DFT results

| Compound | Space group | System | measured | Method | Remark | Result |
|---|---|---|---|---|---|---|
| MgSnH3 | Cmcm | - | - | PW91 | - | density of states within about 0.2 eV of the Fermi level 0.170 states/eV per atom |
| Sn2Cu3Ni3 | Pm | -2% [100] uniaxial strain | - | DFT-r2SCAN | - | density of states within about 0.2 eV of the Fermi level 0.460 states/eV per atom; energy relative to the unstrained cell 2.008 meV/atom; uniaxial stress, positive in tension -2.460 GPa |
| half-Heusler MnNiSb | F-43m | +1.2% [001] uniaxial strain | unstrained MnNiSb (F-43m): ordered moment = 3.85 μB (for Mn, XMCD sum rules) | DFT-PBE | - | density of states within about 0.2 eV of the Fermi level 0.256 states/eV per atom; mean Fermi velocity 7.825 10⁵ m/s; spin polarisation near the Fermi level 93.54 %; largest spin moment on one atom 3.691 μB; energy relative to the unstrained cell 0.799 meV/atom; uniaxial stress, positive in tension 1.290 GPa |
| ordered Mo0.5W0.5O2 | Cmmm | - | - | DFT-PBEsol | - | density of states within about 0.2 eV of the Fermi level 0.288 states/eV per atom |
| SnAu2Pd | F-43m | - | - | DFT-PBE | - | density of states within about 0.2 eV of the Fermi level 0.357 states/eV per atom; mean Fermi velocity 8.838 10⁵ m/s |
| Co4NiRuCu2 | P2/m | - | - | DFT-PBE | - | density of states within about 0.2 eV of the Fermi level 1.209 states/eV per atom; spin polarisation near the Fermi level -50.91 %; largest spin moment on one atom 1.733 μB |
| MoVTiN3 | P3m1 | at 4 GPa | - | DFT-PBEsol | - | density of states within about 0.2 eV of the Fermi level 0.495 states/eV per atom |
| SnMnAg2 | Fm-3m | in the Ni2MnSn lattice | - | DFT (LDA) | - | density of states within about 0.2 eV of the Fermi level 0.600 states/eV per atom; mean Fermi velocity 4.499 10⁵ m/s; spin polarisation near the Fermi level -49.48 %; largest spin moment on one atom 3.035 μB |
| TiCdH3F3 | Pmmm | - | - | revPBE | - | density of states within about 0.2 eV of the Fermi level 0.120 states/eV per atom; spin polarisation near the Fermi level 72.16 %; largest spin moment on one atom 0.377 μB |
| NbTiN2 | P4/mmm | - | - | WC | - | density of states within about 0.2 eV of the Fermi level 0.460 states/eV per atom; mean Fermi velocity 7.771 10⁵ m/s |
| TaVSe5 | I4mm | - | - | DFT-PBE | - | density of states within about 0.2 eV of the Fermi level 0.664 states/eV per atom |
| ordered Sn0.5Si0.5P0.5As0.5 | R3m | - | - | rev-vdW-DF2 | doubtful | density of states within about 0.2 eV of the Fermi level 0.297 states/eV per atom |
| WNbO4 | I-4m2 | +2.25% [100] uniaxial strain | - | DFT (LDA) | - | density of states within about 0.2 eV of the Fermi level 0.236 states/eV per atom; energy relative to the unstrained cell 12.02 meV/atom; uniaxial stress, positive in tension 15.53 GPa |
| Zr2Ti3N5 | I4/mmm | +1.5% biaxial strain in the (001) plane | - | RPBE | - | density of states within about 0.2 eV of the Fermi level 0.470 states/eV per atom; energy relative to the unstrained cell 7.885 meV/atom; mean in-plane stress, positive in tension 7.542 GPa |
| ZrTa3Si4 | Pmmm | on the lattice of NbTa3Si4 | - | DFT-r2SCAN | - | density of states within about 0.2 eV of the Fermi level 0.337 states/eV per atom |
| WC-type VN | - | - | - | revPBE | doubtful | density of states within about 0.2 eV of the Fermi level 0.147 states/eV per atom |
| ordered Hf0.5Zr0.5 | P-6m2 | -3% (0001) biaxial strain | - | DFT-r2SCAN | - | density of states within about 0.2 eV of the Fermi level 0.773 states/eV per atom; mean in-plane stress, positive in tension -6.132 GPa |
| Al3Cu | Pm-3m | - | - | DFT-PBE | - | density of states within about 0.2 eV of the Fermi level 0.354 states/eV per atom; mean Fermi velocity 12.86 10⁵ m/s; Drude plasma energy (mean over directions) 10.51 eV; resistivity times mean free path, ρλ (mean over directions) 6.138 10⁻¹⁶ Ω m² |
| CuCaP | P6_3/mmc | -0.5% (0001) biaxial strain | - | DFT-PBEsol | - | density of states within about 0.2 eV of the Fermi level 0.177 states/eV per atom; energy relative to the unstrained cell 0.793 meV/atom |
| Ni3PdSi4 | Pm | +3% (001) biaxial strain | - | DFT-PBE | - | density of states within about 0.2 eV of the Fermi level 0.256 states/eV per atom |
| ordered Sn1.5Ge2.5C | Imm2 | +3% (001) biaxial strain | - | revTPSS | doubtful: the k-mesh, or the interpolation on it, may be too coarse | density of states within about 0.2 eV of the Fermi level 0.198 states/eV per atom |
| Mo3S4Se2 | P3m1 | - | - | SCAN | - | density of states within about 0.2 eV of the Fermi level 0.364 states/eV per atom |
| beta-Ti | - | - | - | DFT-PBE | - | density of states within about 0.2 eV of the Fermi level 2.287 states/eV per atom; mean Fermi velocity 2.991 10⁵ m/s |
| ordered Ba0.5Sr0.5RuO3 | Amm2 | +0.75% (100) biaxial strain | - | DFT-PBE | - | density of states within about 0.2 eV of the Fermi level 0.571 states/eV per atom; spin polarisation near the Fermi level -6.51 %; largest spin moment on one atom 0.333 μB; energy relative to the unstrained cell 1.107 meV/atom; mean in-plane stress, positive in tension 2.045 GPa |
| Cd2CuMn | P4/mmm | -1.2% (001) biaxial strain | - | DFT (LDA) | - | density of states within about 0.2 eV of the Fermi level 0.576 states/eV per atom; spin polarisation near the Fermi level -49.44 %; largest spin moment on one atom 4.017 μB |
| TaHfN2 | P-6m2 | - | - | DFT-PBEsol | - | density of states within about 0.2 eV of the Fermi level 0.453 states/eV per atom; mean Fermi velocity 3.718 10⁵ m/s |
| PbZnCo4 | P-6m2 | - | - | DFT-PBEsol | - | density of states within about 0.2 eV of the Fermi level 1.613 states/eV per atom; spin polarisation near the Fermi level -68.19 %; largest spin moment on one atom 1.634 μB |
| β-AgMgSb | P4/nmm | - | - | r²SCAN+D4 | - | density of states within about 0.2 eV of the Fermi level 0.289 states/eV per atom |
| SnTiSe4 | - | ultrathin sheet, ε_biax = +1.5% in plane | - | DFT-r2SCAN | - | density of states within about 0.2 eV of the Fermi level 0.196 states/eV per atom; energy relative to the unstrained cell 4.569 meV/atom; mean in-plane stress, positive in tension 1.152 N/m |
| InPdLi2 | F-43m | in the Li2PdAl lattice | - | DFT-PBEsol | doubtful | density of states within about 0.2 eV of the Fermi level 0.332 states/eV per atom; mean Fermi velocity 9.515 10⁵ m/s |
| Cu3Ag3Sn2 | R3m | - | - | DFT (LDA) | - | density of states within about 0.2 eV of the Fermi level 0.214 states/eV per atom |
| NiTeSe | P3m1 | +2% [0001] uniaxial strain | - | DFT-PBE | - | density of states within about 0.2 eV of the Fermi level 0.527 states/eV per atom; mean Fermi velocity 4.940 10⁵ m/s; energy relative to the unstrained cell 1.442 meV/atom; uniaxial stress, positive in tension 0.913 GPa |